crystal  symmetry  system  expt.  theory  remark  result
Ta4C3SCl  R3m  -  -  PBEsol  -  mass per unit volume 11.15 g/cc; energy above the convex hull of competing phases 35 meV atom⁻¹; N(E<sub>F</sub>) 0.37 per eV per atom
ScSbO<sub>4</sub>  Pmmm  -  -  r²SCAN  -  net magnetization 0.00 μ_B/atom
AlGe<sub>8</sub>P  Imm2  -  -  B3LYP  -  average volume per atom 23.5 Å^3/atom
GaSe (gallium selenide)  P-3m1  -  GaSe (phase not stated): size of the birefringence = 0.35 (single crystal, approximate), refractive index = 2.6 (mid-infrared)  r²SCAN with independent particles and HSE06's gap, at long wavelengths  -  Δn(ω→0) in the IPA 0.025; long-wavelength refractive index (IPA) 2.73
Sc<sub>5</sub>GeSe<sub>5</sub>  C2/m  -  -  r²SCAN  -  computed bandgap energy 0.00 eV
Ni<sub>2</sub>RhIr<sub>2</sub>  Cm  -  -  r²SCAN+rVV10, from the optical spectrum  -  plasma frequency of the conduction electrons 5.12 eV
Cs<sub>4</sub>CuTa<sub>3</sub>F<sub>22</sub>  P-1  -  -  HSE06  -  computed direct gap E<sub>g</sub>^dir 4.32 eV; computed band gap including spin-orbit coupling 4.29 eV
ordered Sb<sub>2</sub>Te<sub>2.5</sub>Se<sub>0.5</sub>  R-3m  -  -  r²SCAN+rVV10  -  net magnetization 0.00 μ_B/atom
BeGeN2  Pna21  -  BeGeN2 (Pmc21): band gap = 4.9 eV (powder, diffuse reflectance)  r²SCAN  -  computed bandgap energy 4.14 eV
SnO (tin monoxide)  P6<sub>3</sub>mc  -  SnO (P4/nmm): band gap = 0.7 eV (indirect, approximate)  r²SCAN  -  computed bandgap energy 1.60 eV
Co2DyB2  I4/mmm  -  -  r²SCAN  4f moments left out  net magnetization 0.00 μ_B/atom
VMoH<sub>4</sub>  P4/mmm  -  -  r²SCAN  -  net magnetization 0.00 μ_B/atom
TaC  R-3m  -  TaC (Fm-3m): formation enthalpy = -144.1 kJ/mol (compiled thermochemical value)  r²SCAN  -  heat of formation -0.68 eV atom⁻¹
Mg<sub>4</sub>NiGe  P4/nbm  -  -  r²SCAN  -  net magnetization 0.00 μ_B/atom
Mg<sub>4</sub>Ta<sub>2</sub>WO<sub>12</sub>  R-3  -  -  HSE06  -  computed bandgap energy 4.47 eV
antiperovskite La3InO  Pm-3m  -  -  r²SCAN  -  heat of formation -1.58 eV atom⁻¹
Gd<sub>2</sub>W<sub>2</sub>MoO<sub>12</sub>  P2<sub>1</sub>2<sub>1</sub>2<sub>1</sub>  -  -  HSE06  -  ε<sub>inf</sub> 2.51; frequency of the softest optical mode at the Brillouin-zone center 34 cm⁻¹; maximum phonon frequency ω<sub>max</sub> at Γ (with NAC) 1028 cm⁻¹; wavenumber span over which the real part of the dielectric function ε<sub>1</sub> is negative, within 770 to 1250 cm⁻¹ 128 cm⁻¹
K<sub>6</sub>NaMg<sub>7</sub>H<sub>8</sub>F<sub>13</sub>  Pmm2  -  -  r²SCAN  -  net magnetization 0.00 μ_B/atom
NdTh<sub>2</sub>As<sub>4</sub>  I-42d  -  -  r²SCAN  -  average volume per atom 25.2 Å^3/atom
Os2O3Br4  Pmmm  -  -  vdW-DF-cx  -  heat of formation -0.58 eV atom⁻¹
Ti2NiB2  Cmmm  -  -  PBEsol, Reuss's bound at 300 K  -  B<sub>R</sub> (300 K, PBEsol) 209.7 GPa
β-CrPO4  Cmcm  (010) surface  -  r²SCAN+U  -  surface energy per unit area 1.12 J/m²
LiNbO<sub>2</sub> (lithium niobite)  P6<sub>3</sub>/mmc  temperature: 300  -  r²SCAN  -  c-axis lattice thermal conductivity at 300 K from the Boltzmann transport equation with r2SCAN 5.29 W/(m K)
ordered HgAs<sub>0.5</sub>P<sub>1.5</sub>  P2<sub>1</sub>  -  -  HSE06  -  computed direct gap E<sub>g</sub>^dir 1.59 eV
ZnBe<sub>26</sub>O<sub>27</sub>  F-43m  -  -  r²SCAN  -  bulk modulus K 221 GPa
ReAl<sub>2</sub>  I4/mmm  -  -  r²SCAN  -  heat of formation -0.29 eV atom⁻¹
Ag<sub>2</sub>Pb<sub>2</sub>Te<sub>3</sub>  R-3m  -  -  r²SCAN+rVV10  -  heat of formation -0.30 eV atom⁻¹
CaGaN  P4/nmm  -  -  r²SCAN  -  heat of formation -0.86 eV atom⁻¹
TiSiSe<sub>3</sub>  C2/m  -  -  r²SCAN+rVV10  -  site magnetic moment (max.) 0.74 Bohr magnetons; saturation magnetization 0.00 T; energy by which FM order is favored over the best competing order -29.8 meV per magnetic atom
MgPtGe  Pnma  -  -  r²SCAN  -  net magnetization 0.00 μ_B/atom
NaAgGaAlO4  P3m1  -  -  r²SCAN+rVV10, averaged at 300 K  -  average hole effective mass 2.82 m0
RbKSnSi<sub>3</sub>As<sub>6</sub>  C2/c  temperature: 300  -  r²SCAN  -  c-axis lattice thermal conductivity at 300 K from the Boltzmann transport equation with r2SCAN 0.26 W/(m K)